Simulation summary

DFT (r2SCAN) predicts that tetragonal Al1 Cu2 Ni2 (I4/mmm, #139) has a volume of 11.3 Å³ per atom.
PET-MAD-S 1.6 (machine-learned potential) gives monoclinic Ge1 Mo1 Si3 V1 (Cm, #8) (+1.5% biaxial strain in the (100) plane) a volume of 13.6 Å³ per atom.
DFT (r2SCAN) predicts that orthorhombic C4 Ta1 Zr3 (Cmmm, #65) has a volume of 12.5 Å³ per atom.
optB86b-vdW predicts that trigonal As1 Au1 Sb1 (P3m1, #156) has a volume of 22.2 Å³ per atom.
DFT-PBEsol predicts that orthorhombic Al1 As1 In3 Sb3 (Amm2, #38) has a volume of 31.5 Å³ per atom.
DFT-PBEsol predicts that MgCa2Pt2 (Immm) has a volume of 21.5 Å³ per atom.
hybrid DFT (HSE06) predicts that monoclinic Al3 Ca3 Co1 Cu2 Sr3 (Cm, #8) (at 2 GPa) has a volume of 29.0 Å³ per atom.
DFT-PBEsol predicts that NaRuF6 (R-3) (remark: doubtful: it relaxed to a cell whose proportions differ from the given one's by over 8%) has a volume of 16.7 Å³ per atom.
PET-OMat-S (machine-learned potential) predicts that trigonal Al6 As1 P2 Sb3 (P3m1, #156) has a volume of 25.8 Å³ per atom.
DFT-PBEsol predicts that tetragonal Mg4 Pb1 Se1 Te4 (I4/mmm, #139) (at 6 GPa) has a volume of 23.9 Å³ per atom.
DFT-PBEsol predicts that cubic Ge4 Pd1 Pt3 Zr4 (P-43m, #215) has a volume of 19.1 Å³ per atom.
r2SCAN+SOC predicts that In4AlN2P3 (R3m) has a volume of 20.3 Å³ per atom.
SG4 predicts that tetragonal Ge1 Mg2 Sb4 Si1 (I-4, #82) has a volume of 30.3 Å³ per atom.
DFT (r2SCAN) predicts that Cd3PClI2 (Pm) has a volume of 35.0 Å³ per atom.
DFT-PBEsol gives hexagonal magnesium boronitride (P6_3/mmc, #194) (at 12 GPa) a volume of 11.3 Å³ per atom. In experiments on Mg3BN3 (P63/mmc) at ambient pressure, the volume is 12.46 Å³/atom (diffraction).
hybrid DFT (HSE06) gives monoclinic Ag1 K1 O1 S3 Zn3 (Cm, #8) a volume of 20.1 Å³ per atom.
GFN1-xTB (tight binding) predicts that monoclinic gallia (+3% biaxial strain in the (010) plane) has a volume of 11.7 Å³ per atom. Experimentally, unstrained Ga2O3 (C2/m) has a volume of 10.44 Å³/atom (273 K, diffraction).
EAM (force field) gives CsCl-type CoFe a volume of 11.4 Å³ per atom. When it is measured, the volume is 11.66 Å³/atom (diffraction).
MACE-MPA-0 (machine-learned potential) gives Cu2InGaTe4 (I-4) (+0.75% biaxial strain in the (110) plane) a volume of 30.1 Å³ per atom.
r2SCAN+rVV10 gives orthorhombic Ge2 Hf1 O8 Si1 (Pmmm, #47) a volume of 9.8 Å³ per atom.
DFT-PBEsol predicts that tetragonal Co3 Ga4 Mn1 (P4/mmm, #123) has a volume of 11.8 Å³ per atom.
DFT (r2SCAN) gives monoclinic In1 Ti1 (P2_1/m, #11) a volume of 19.1 Å³ per atom.
DFT (r2SCAN) predicts that AuAlS2 (I-42d) has a volume of 20.8 Å³ per atom.
DFT (r2SCAN) predicts that rhombohedral C2 Ti1 V1 (R3m, #160) has a volume of 9.7 Å³ per atom.